Ti₂HfC₃ [P3m1, trigonal] by MS0 -> average volume per atom 14 Å3/atom
La2SbAs [R-3m] by DFT-r2SCAN -> average volume per atom 32 Å3/atom
Sn₃Si₅GeC₃ [Cm, monoclinic], biaxially strained by +3% in the (001) plane by HISS+SOC -> average volume per atom 19 Å3/atom
Ag₈SF₆ [R3̄, rhombohedral] by SevenNet-0 (machine-learned potential) -> average volume per atom 17 Å3/atom
Heusler AlNi₂V by DFT-r2SCAN -> average volume per atom 12 Å3/atom
α-Bi2SeO5 [Aem2], +1.6% uniaxial strain along [001] by rVV10 -> average volume per atom 17 Å3/atom; vs lab value: unstrained Bi2SeO5 (Aem2): volume = 15.91 Å³/atom (293 K, diffraction)
Ga₇P₄As₂Sb [R3m, rhombohedral] by PET-OMat-S (machine-learned potential) -> average volume per atom 23 Å3/atom
ordered Hf₀.₂Zr₀.₈ [Immm, orthorhombic] by DFT-PBEsol -> average volume per atom 22 Å3/atom
CaGeTe₂ [R3̄m, rhombohedral], under an applied pressure of 3 GPa by DFT-PBEsol -> average volume per atom 27 Å3/atom
Al₂Ru₃Ta [Cmmm, orthorhombic] by DFT-HSE06 -> average volume per atom 14 Å3/atom
GaCl₂I [P1̄, triclinic] by rVV10 -> average volume per atom 31 Å3/atom
GaLaO₃ [P6₃/mmc, hexagonal] by SevenNet-0 (machine-learned potential) -> average volume per atom 14 Å3/atom; vs lab value: GaLaO3 (Pnma): volume = 11.74 Å³/atom (diffraction)